Simulation summary

| Formula | Symmetry | Case | Method | Result | measured |
|---|---|---|---|---|---|
| tetragonal niobium phosphide (NbP) | I4$_{1}$md | - | PBEsol | Voigt–Reuss–Hill shear modulus 114.0 GPa; Hill-averaged Young's modulus 288.0 GPa; elastic stiffness c11 347.4 GPa; elastic stiffness c12 168.1 GPa; elastic stiffness c13 136.1 GPa; elastic stiffness c33 274.3 GPa | C11 350 GPa (tetragonal non-centrosymmetric, single crystal, 77 K, ultrasound pulse-echo), C33 270 GPa (tetragonal non-centrosymmetric, single crystal, 77 K, ultrasound pulse-echo) |
| rock-salt TaC | Fm-3m | under an applied pressure of 7.5 GPa | PET-OMAD-S (machine-learned potential) | Voigt–Reuss–Hill shear modulus 163.8 GPa; Hill-averaged Young's modulus 422.7 GPa; elastic stiffness c11 730.8 GPa; elastic stiffness c12 139.1 GPa; elastic stiffness c44 107.8 GPa; Poisson's ratio ν$_{H}$ in the Hill approximation 0.290 | TaC (B1, Fm-3m) at ambient pressure: shear modulus 220 GPa (300 K), C11 550 GPa (single crystal, neutron data), C12 150 GPa (single crystal, neutron data), C44 153 GPa (single crystal, ultrasonics); TaC (Fm-3m) at ambient pressure: Young's modulus 579 GPa, Poisson's ratio 0.24 (experiment of Brown et al. 1966) |
| Ba2SrAl3Ge3H3 | R3 | - | PET-OMAD-S (machine-learned potential) | Voigt–Reuss–Hill shear modulus 35.18 GPa; Hill-averaged Young's modulus 84.79 GPa; max. Γ phonon freq. (computed cell) 1216 cm-1; ΔH$_{mix}$ relative to BaAlGeH (P3m1) and SrAlGeH (P3m1) 1.792 meV atom⁻¹; Poisson's ratio ν$_{H}$ in the Hill approximation 0.205; polycrystalline longitudinal sound velocity 4.554 km s⁻¹ | - |
| rock-salt SnSb | Fm-3m | - | PET-OMAD-S (machine-learned potential) | Voigt–Reuss–Hill shear modulus 27.15 GPa; Hill-averaged Young's modulus 69.89 GPa; elastic stiffness c11 126.8 GPa; elastic stiffness c12 18.68 GPa; elastic stiffness c44 16.45 GPa; max. Γ phonon freq. (computed cell) 122.4 cm-1 | - |
| HfSiO4 | I41/amd | at 12 GPa | PET-OMAD-S (machine-learned potential) | Voigt–Reuss–Hill shear modulus 115.9 GPa; Hill-averaged Young's modulus 305.7 GPa; elastic stiffness c11 523.4 GPa; elastic stiffness c12 104.5 GPa; elastic stiffness c13 186.8 GPa; elastic stiffness c33 536.8 GPa | HfSiO4 (I41/amd) at ambient pressure: Young's modulus 297 GPa (powder, nanoindentation) |
| orthorhombic Si$_{2}$P$_{2}$O | Cmc2$_{1}$ | - | PET-MAD-S 1.6 (machine-learned potential) | Voigt–Reuss–Hill shear modulus 40.74 GPa; Hill-averaged Young's modulus 90.30 GPa; Poisson's ratio ν$_{H}$ in the Hill approximation 0.108; polycrystalline longitudinal sound velocity 6.215 km s⁻¹; polycrystalline shear wave velocity 4.119 km s⁻¹; Debye temperature from elastic constants 506.8 K | - |
| trigonal ordered Ge$_{0.25}$Si$_{0.75}$ | P3m1 | - | PBEsol | Voigt–Reuss–Hill shear modulus 59.03 GPa; Hill-averaged Young's modulus 144.5 GPa; elastic stiffness c11 176.8 GPa; elastic stiffness c12 49.33 GPa; elastic stiffness c13 33.22 GPa | - |
| NaYS2 | R-3m | - | PET-OMAD-S (machine-learned potential) | Voigt–Reuss–Hill shear modulus 32.07 GPa; Hill-averaged Young's modulus 78.49 GPa; elastic stiffness c11 104.1 GPa; elastic stiffness c12 28.12 GPa; elastic stiffness c13 23.86 GPa; elastic stiffness c33 73.12 GPa | - |